F24 Mn16 O3 S1 (space group I-42m) by r²SCAN+U => largest atom-resolved magnetic moment 4.21 μ_B, magnetisation μ0M 0.00 T, lowest energy among non-FM spin configurations, referenced to FM -24 meV per magnetic atom
Ca2 Mo1 O6 Ta1(11-2) surface (space group P21/c) by r²SCAN => specific surface energy 1.50 J/m²
PbSnSe2 (space group R-3m) by r²SCAN+rVV10 => E_form -0.55 eV/atom
SrRh3Sb2 (space group C2/m), (11-3) surface by PBEsol => workfunction 4.04 eV
Bi16Mg7ScO48 (space group Fmmm), (010) surface by r²SCAN => specific surface energy 1.00 J/m²
ZnHfN2 (space group P3m1), (10-11) surface by r²SCAN+rVV10 (remark: may be polar) => specific surface energy 1.96 J/m²
Al1 Pd8 (space group I4/mmm) by r²SCAN => bulk modulus K 185 GPa
HfZr4N4 (space group I4/m), (001) surface by RPBE => DFT (RPBE) adsorption energy for H* -0.48 eV
TlCuTe2 (space group I-42d) by r²SCAN+rVV10 => bulk modulus K 47 GPa
Sc2Ir5SiB2 (space group P4/mbm), element: Si by r²SCAN, harmonic => frequency of the lowest-lying optic mode at the Brillouin-zone centre (r²SCAN, imaginary taken as negative) 82 cm⁻¹, highest optical phonon frequency at the Gamma point calculated with r2SCAN without LO/TO splitting 569 cm⁻¹, r2SCAN minimum phonon frequency ω_min over cell-doubling modes (< 0 if imaginary) 51 cm⁻¹, wavenumber of the largest imaginary mode at the r²SCAN level (written as negative, 0 if absent) 0 cm⁻¹, r²SCAN maximum phonon frequency ω_max 690 cm⁻¹, average phonon frequency ⟨ω⟩ calculated with r2SCAN 242 cm⁻¹
Mo1 S2 (space group P63/mmc), chlorine dopant on a sulfur site (Cl_S) by the study of a defect in HSE06 (with r²SCAN+rVV10's lattice and size correction) => HSE06-calculated depth ΔE of the deepest defect level from the closer of Ec and Ev 0.59 eV, Cl donor level below the conduction band minimum (HSE06) 0.59 eV
As2 Cu3 O8 (space group P-1) by r²SCAN => average volume per atom 11.9 Å3/atom; vs experimental value: As2 Cu3 O8 (P21/c): volume 11.37 Å³/atom (diffraction)
C3 N2 Ti8 (space group C2/m), fluorine interstitial defect (F_i) by r²SCAN => Eb of one added F atom 4.20 eV, relaxation volume of one F interstitial 2.7 Å³, change in the cell's net magnetic moment due to a single fluorine interstitial 0.00 μ_B
K1 Se2 Tl3 (space group C2/m) by r²SCAN+rVV10 => average volume per atom 31.9 Å3/atom
Ba3 O7 Sn2 (space group I4/mmm) by HSE06 with spin-orbit coupling => HSE06 direct–fundamental gap difference including SOC 0.26 eV, HSE06 energy gap without minus with spin-orbit interaction 0.00 eV
P2-NaCoO2 (space group P63/mmc) by r²SCAN => crystal density 5.07 g/cm^3, signed distance to the hull of all other phases (positive above) 13 meV atom⁻¹, cohesive energy of the solid 4.44 eV/atom
H6 Mg1 Sr2 (space group P-3m1) by r²SCAN => net magnetic moment μ 0.00 μB per atom
SbAsS3 (space group Pnma) by r²SCAN+rVV10 => shear modulus G 13 GPa, E-modulus 33 GPa
Ge2 Lu2 O7 (space group C2/m), sodium dopant on a lutetium site (Na_Lu) by r²SCAN, against HSE06's band edges => energy separation between the deepest defect level and the nearest band edge 1.97 eV
Zn2GeO4 (space group R-3) by HSE06 => net magnetic moment μ 0.00 μB per atom
Ni3 Rh1 Si4 (space group Pm) by r²SCAN => E_form -0.56 eV/atom
fcc Rh by r²SCAN => bulk modulus K 284 GPa; vs experimental value: bulk modulus 270.4 GPa (298 K, isothermal)
In2 La3(001) surface (space group Immm) by r²SCAN => workfunction 2.27 eV
chalcopyrite CuAlS2 (space group I-42d) by the study of doping limits (r²SCAN+rVV10, against HSE06's band edges) => n-type doping limit below the conduction band minimum 1.47 eV, p-type Fermi-level pinning energy above the valence-band maximum -0.29 eV, lower of the two doping limits, each measured into the gap from its band edge -0.29 eV
rhombohedral perovskite BiAlO3, manganese interstitial defect (Mn_i) by the study of a defect (r²SCAN, against HSE06's band edges) => formation energy of the defect with the Fermi level at mid-gap, under growth conditions that favour it 2.59 eV, interstitial formation energy at mid-gap (elemental reference) 0.47 eV
NaCd4As3 (space group R-3m), (0001) surface by the study of adsorption in HSE06+D4 (starting from r²SCAN's structures) => energy of adsorption of CO from the D4-corrected HSE06 hybrid functional -0.26 eV
LaYS3 (space group P21/m) by r²SCAN => average volume per atom 23.9 Å3/atom
La23CoAl72 (space group P-6m2) by r²SCAN => average volume per atom 22.1 Å3/atom
B3 Sc1 Ta1 (space group Cmcm) by r²SCAN => net magnetic moment μ 0.00 μB per atom
PbTi3O7 (space group P21/m) by r²SCAN => shear modulus G 73 GPa, E-modulus 189 GPa
Be2 Hf2 Tl1 (space group P4/mbm) by r²SCAN => average volume per atom 16.2 Å3/atom
B2 Fe1 Rh2 Ru3 Ti2 (space group P2/m) by r²SCAN => crystal density 9.11 g/cm^3, signed distance to the hull of all other phases (positive above) 16 meV atom⁻¹, cohesive energy of the solid 6.22 eV/atom, N(EF) 0.35 per eV per atom